First-principles data

Within PBE, InGaP2 (No. 160) (+2% biaxial strain in the (0001) plane) is found to have a mean electron effective mass of 0.05 electron masses. As measured, InGaP2 (alloy, F-43m) has an electron mass of 0.092 m_e (film, optically detected cyclotron resonance). Within PBE, Zr3HfO8 (No. 115) (+2% biaxial strain in the (001) plane) is found to have a mean electron effective mass of 0.80 electron masses. Within GLLB-SC, Si (I-43m) (at 0.5 GPa) is found to have a mean electron effective mass of 0.52 electron masses. Measurements on Si (phase not stated) at ambient pressure find an electron mass of 0.19 m_e (smallest effective mass). Ba4PbZr5O15 (No. 123) was studied in PBE (remark: doubtful), where its mean electron effective mass equals 0.58 electron masses. A two-dimensional crystal of MoS2 (+1.2% biaxial strain in its plane) was studied in RPBE, where its mean electron effective mass equals 0.44 electron masses. W3MoSe6Te2 (Pmm2) (-1% uniaxial strain along [001]) was studied in PBE+D3(BJ) (remark: doubtful: the k-points may have missed a band edge, or a crossing of bands), where its mean electron effective mass equals 0.62 electron masses. Within PBEsol, La2MnSnO6 (No. 12) is found to have a mean electron effective mass of 0.52 electron masses. Within rev-vdW-DF2, SnGeO4 (No. 30) (-3% biaxial strain in the (001) plane) is found to have a mean electron effective mass of 0.20 electron masses.